{"compound": "AlN", "space_group": "Fm-3m", "method": "GGA-PBE", "average volume per atom [Å^3/atom]": 8, "expt.": "AlN (P63mc): volume 10.43 Å³/atom (diffraction)"}
{"compound": "Sn2MoS6", "space_group": "R-3, #148", "system": "uniaxial strain ε = -0.5% along [0001]", "method": "rev-vdW-DF2", "average volume per atom [Å^3/atom]": 22}
{"compound": "simple cubic bismuth", "space_group": "Pm-3m, #221", "method": "GGA-PBE", "average volume per atom [Å^3/atom]": 35, "expt.": "Bi (R-3m): volume 35.38 Å³/atom (diffraction)"}
{"compound": "titanium aluminum carbide 312 MAX phase", "system": "uniaxial strain ε = -1.5% along [0001]", "method": "GGA-PBEsol", "average volume per atom [Å^3/atom]": 12}
{"compound": "LiSrGaP2", "space_group": "I-4m2", "method": "WC", "average volume per atom [Å^3/atom]": 20}
{"compound": "MoWS2Se2", "space_group": "Pm, #6", "system": "-1% equibiaxial strain in (001)", "method": "GFN1-xTB (tight binding)", "average volume per atom [Å^3/atom]": 18}
{"compound": "cubic silver oxide", "space_group": "Pn-3m, #224", "method": "LDA", "average volume per atom [Å^3/atom]": 17, "expt.": "volume 17.98 Å³/atom (diffraction)"}
{"compound": "Cd2SeTe", "space_group": "P3m1, #156", "system": "+1.5% equibiaxial strain in (0001)", "method": "PET-OMat-S (machine-learned potential)", "average volume per atom [Å^3/atom]": 34}